compound, symmetry, case, method, remark, highest zone-center phonon [cm-1], measured
BF2, "P21/c, monoclinic", at 1 GPa, PET-OMAD-S+D3(BJ) (machine-learned potential), doubtful: it relaxed to a cell whose proportions differ from the given one's by over 8%; without LO-TO splitting, 1397, -
CaSiF6, Fm-3m, -, LDA, without LO-TO splitting, 727, -
ZnAg2Br4, "I-4, tetragonal", on the lattice of Ag2ZnCl4, r²SCAN, without LO-TO splitting, 239, -
ZnRu3V2, "P4/mmm, tetragonal", -, HSE12, without LO-TO splitting, 390, -
TiZrHfTe6, "P312, trigonal", -, HSE06+D3(BJ), without LO-TO splitting, 260, -
HfMg2O4, "Imma, orthorhombic", -, r²SCAN, without LO-TO splitting, 686, -
InSc2YN4, "P4mm, tetragonal", -, PET-OMAD-S+D3(BJ) (machine-learned potential), without LO-TO splitting, 622, -
Ga3Cu2La, "P6/mmm, hexagonal", -, HSE, without LO-TO splitting, 242, -
SnHf2Sb3, "P-4m2, tetragonal", +0.75% biaxial strain in the (100) plane, r²SCAN, without LO-TO splitting, 196, -
AlMn3Cr2, "P4/mmm, tetragonal", at 5 GPa, GGA-PBEsol, without LO-TO splitting, 392, -
Al2Co3Nb, "P4/mmm, tetragonal", at 5 GPa, HSEsol, without LO-TO splitting, 421, -
NiPt2W, "Pmmm, orthorhombic", -, EAM (force field), without LO-TO splitting, 196, -
ordered Hf3Mo0.5W0.5Co2, "I4/mmm, tetragonal", on the lattice of Al6MoWCo4, r²SCAN, without LO-TO splitting, 297, -
ordered CuIn0.5Ga0.5Se0.5Te1.5, "P1, triclinic", at 6 GPa, r²SCAN, without LO-TO splitting, 247, -
1T-vanadium(IV) sulfide, -, +2.25% shear strain between [11-20] and [0001], r2SCAN+D3(BJ), without LO-TO splitting, 397, "unstrained VS2 (P-3m1): highest zone-centre phonon = 390 cm⁻¹ (powder, 5 K, far-infrared absorption in a CsI pellet)"
ordered PbSe0.25Te0.75, "Cmmm, orthorhombic", -, HSE, without LO-TO splitting, 115, -
Ru2HfB2, "I4/mmm, tetragonal", at 4 GPa, HSE, without LO-TO splitting, 490, -
Cu4PdCa, "F-43m, cubic", on the lattice of CaPdAg4, HISS, without LO-TO splitting, 138, -
InYSbAsO8, "I-4m2, tetragonal", -, GGA-PBEsol, without LO-TO splitting, 860, -
ditantalum pentoxide (Ta2O5), "C2/m, monoclinic", at 3 GPa, GGA-PBEsol, without LO-TO splitting, 981, -
BAl2P2Sb, "P3m1, trigonal", -, PET-MAD-S 1.6 (machine-learned potential), without LO-TO splitting, 662, -
Sr2CaPt3Si6, C2/m, -, GGA-PBEsol, without LO-TO splitting, 366, -
Al2Ru4TaTi, "P4/mmm, tetragonal", -, PET-OMAD-S (machine-learned potential), without LO-TO splitting, 359, -
MnNb4, "I4/m, tetragonal", +3% biaxial strain in the (001) plane, HISS, without LO-TO splitting, 240, -
PS2, "C2/m, monoclinic", -, PBEsol+D3(BJ), without LO-TO splitting, 492, -
ZnPtAgTa, "I-4m2, tetragonal", on the lattice of TaRhPtZn, r²SCAN, without LO-TO splitting, 212, -
V2Te, P4/nmm, on the lattice of Ta2Te, r2SCAN+D3(BJ), "doubtful: a control may not isolate what it is meant to, or may not be quite as described; without LO-TO splitting", 295, -
PdCaBa, "P21/m, monoclinic", -, HISS, without LO-TO splitting, 171, -
Be3HgS2Se2, "Pmm2, orthorhombic", -, GGA-PBEsol, without LO-TO splitting, 594, -
InCu2LaO4, "P-3m1, trigonal", -1.5% biaxial strain in the (0001) plane, HISS+SOC, without LO-TO splitting, 738, -
ordered In0.5GaAl0.5O3, "R-3, rhombohedral", -, MACE-MPA-0 (machine-learned potential), without LO-TO splitting, 659, -
orthorhombic tricopper germanide, -, +3% biaxial strain in the (010) plane, HSE, without LO-TO splitting, 200, -